How well do first-principles methods describe PbMn(SO4)2 (P43212)?

### Volume
| source | value | notes |
|---|---|---|
| r²SCAN+U | 13.21 Å³/atom | calculated |
| experiment | 13.06 Å³/atom | diffraction |